- Cs1 Nb2 O6 Rb1 (C2/m): DFT (r2SCAN) V/N 17 Å3/atom
- Ni1 Ta1 Te2 (Pmna): DFT (r2SCAN) V/N 24 Å3/atom
- As1 Mn5 Te8 (P3m1): r²SCAN+rVV10 V/N 26 Å3/atom
- La3Ru (Pnma): DFT (r2SCAN) V/N 31 Å3/atom
- LiBO2 (lithium metaborate) (Pmc21): hybrid DFT (HSE06) V/N 7 Å3/atom; vs experiment: LiBO2 (P21/c): volume 9.26 Å³/atom (diffraction)
- rhombohedral yttrium oxychloride: optB86b-vdW V/N 19 Å3/atom; vs experiment: YOCl (P4/nmm): volume 16.75 Å³/atom (diffraction)
- Ca5Ti3F16 (R-3m): DFT (r2SCAN) V/N 13 Å3/atom
- Ca2 N2 Y1 (R3m): DFT (r2SCAN) V/N 20 Å3/atom
- As4 In5 Sb1 (Imm2): DFT (r2SCAN) V/N 30 Å3/atom
- Be1 Ru2 Ti1 (Fm-3m): DFT (r2SCAN) V/N 13 Å3/atom
- B6 Ta2 U1 (P6/mmm): DFT (r2SCAN) V/N 10 Å3/atom
- Ho5 S6 Th3 (R-3m): DFT (r2SCAN) V/N 24 Å3/atom
- As3 K1 Zn4 (P4/mmm): r²SCAN+rVV10 V/N 21 Å3/atom
- B1 Co1 Mn1 (P-62m): DFT (r2SCAN) V/N 9 Å3/atom
- Au4 Ba1 Ga4 (I422): DFT (r2SCAN) V/N 22 Å3/atom
- Cr1 Rh1 (P63/mmc): DFT (r2SCAN) V/N 14 Å3/atom
- VPSe3 (C2/m): DFT (r2SCAN) V/N 24 Å3/atom
- Na1 O6 Os1 U1 (P21): r²SCAN+U V/N 13 Å3/atom
- InAs (indium arsenide) (I-42d): DFT (PBE) V/N 25 Å3/atom; vs experiment: InAs (F-43m): volume 27.79 Å³/atom (diffraction)
- Hf1 Rh3 Zr5 (Fmmm): DFT (r2SCAN) V/N 20 Å3/atom
- SmPtGe (Pnma): DFT (PBE) V/N 20 Å3/atom
- Bi2 S3 Se2 Sn2 (Pnma), nonmagnetic calculation: r²SCAN+rVV10 V/N 26 Å3/atom
- Bi2 Br1 O4 Tb1 (P4/mmm): DFT (PBE) V/N 18 Å3/atom; vs experiment: volume 17.27 Å³/atom (diffraction)
- Cu2 Fe2 O9 Sr4 (P4/mmm): r²SCAN+rVV10 V/N 13 Å3/atom